Task: estimate the DFT (PBE) result for SiO2 (P6222) (-4.5% uniaxial strain along [1-100]).
Answer: average electron effective mass 0.52 mₑ
When SiO2 (amorphous) is measured, the electron mass is 0.5 m_e (film, tunnelling effective mass, thermally grown thin oxide, Fowler-Nordheim tunnelling).

Q: What does PBE+D3(BJ) give for BiInSb2Te6 (R3m) (pressurized to 2 GPa)?
A: The lattice constant a is 4.250 Å, the lattice constant c is 58.12 Å, the mass per unit volume is 7.305 g/cm³, the average nearest-neighbor distance is 2.998 Å, the minimum distance from Bi to its nearest neighbors is 3.033 Å and the maximum first-shell Bi–neighbour separation r_max is 3.216 Å.

Q: What does DFT-LDA give for CdCl2 (Pnnm) (lattice fixed to that of CaCl2)?
A: The bulk elastic modulus is 24 GPa.

Task: estimate the GFN1-xTB (tight binding) result for TaMo3S4Se4 (P3m1) (under biaxial strain of -1% in the (0001) plane) (remark: doubtful: it relaxed to a cell whose proportions differ from the given one's by over 8%).
Answer: atomic volume 18.3 Å3/atom

Q: What does r2SCAN meta-GGA give for ScRuZn2 (Fm-3m)?
A: The density of states N(E) averaged over approximately EF ± 0.2 eV is 0.977 states/eV per atom and the Fermi velocity averaged over the Fermi surface is 3.722 10⁵ m/s.

Task: estimate the optB88-vdW result for CuBiH4 (Cmmm) (pressurized to 4 GPa).
Answer: atomic volume 10.8 Å3/atom

Task: estimate the DFT (PBE) result for Ni3Ga (Pm-3m).
Answer: density of states N(E) averaged over approximately EF ± 0.2 eV 0.917 states/eV per atom, Fermi velocity averaged over the Fermi surface 2.349 10⁵ m/s, near-EF spin polarization -47.57 %, Hill shear modulus 76.52 GPa, polycrystalline Young's modulus (Hill) 200.9 GPa and elastic constant C11 236.2 GPa
When it is measured, the C11 is 191.1 GPa (rectangular parallelepiped resonance).

Q: What does r2SCAN meta-GGA give for ZrVSiGe (Pmm2)?
A: The density of states N(E) averaged over approximately EF ± 0.2 eV is 0.481 states/eV per atom.

Q: What does MACE-MPA-0 (machine-learned potential) give for Li2InGaO4 (P-6m2) (remark: without LO-TO splitting)?
A: The top zone-centre optical mode is 852 cm^-1.

Q: What does DFT (PBEsol) give for Ti3CN2 (C2/m) (under biaxial strain of -1% in the (001) plane)?
A: The atomic volume is 9.4 Å3/atom.

Q: What does r²SCAN+rVV10 give for GaB5N3As3 (P3m1) (pressurized to 4.5 GPa)?
A: The atomic volume is 10.4 Å3/atom.

Q: What does PET-OMat-S (machine-learned potential) give for TiV2RuO6 (R3)?
A: The lowest ω_opt(Γ) (< 0 if imaginary) is 77.06 cm^-1.

Task: estimate the DFT (PBE) result for MgNi (Pm-3m) (remark: without LO-TO splitting).
Answer: top zone-centre optical mode 273 cm^-1

Q: What does GLLB-SC give for Pb2Hg2S3Se (P3m1)?
A: The computed direct band gap is 0.991 eV.

Q: What does PW91 give for a sheet of Sn3GeS8 (+3% uniaxial strain along a shortest lattice vector)?
A: The computed VBM–CBM gap is 1.10 eV.

Q: What does DFT (PBEsol) give for GeSi4C5 (I-4m2) (+2.4% uniaxial strain along [110]) (remark: doubtful)?
A: The average electron effective mass is 0.30 mₑ.

Q: What does GW (G0W0 from PBE) give for ordered In0.5Al0.5As (Pmn2_1)?
A: The computed direct band gap is 1.296 eV.

Task: estimate the DFT (PBEsol) result for CSi3 (R3m).
Answer: lowest ω_opt(Γ) (< 0 if imaginary) 132.4 cm^-1

Task: estimate the DFT (PBEsol) result for β-SbO2 (C2/c) (+0.8% uniaxial strain along [001]).
Answer: maximum first-shell Sb–neighbour separation r_max 2.217 Å and average transverse strain -0.105 %

Task: estimate the SevenNet-0 (machine-learned potential) result for Zr2WTaSi4 (Pm).
Answer: atomic volume 16.2 Å3/atom

Task: estimate the r2SCAN meta-GGA result for LaAlO3 (I4/mcm).
Answer: computed VBM–CBM gap 4.05 eV
Experimentally, LaAlO3 (perovskite) has a band gap of 5.6 eV (d-state bandgap).

Task: estimate the DFT (PBE) result for Ni4MnAl3 (Im-3m).
Answer: magnetic moment 0.50 μ_B/atom

Task: estimate the DFT (PBEsol) result for InGa2AlP4 (Amm2) (under biaxial strain of -2% in the (100) plane).
Answer: maximum first-shell Al–neighbour separation r_max 2.396 Å and strain perpendicular to the (100) plane 1.360 %

Task: estimate the PET-OMat-S (machine-learned potential) result for B2 YMg (Pm-3m).
Answer: bulk elastic modulus 40 GPa
Measurements on it find a bulk modulus of 42 GPa (Voigt average from measured stiffnesses).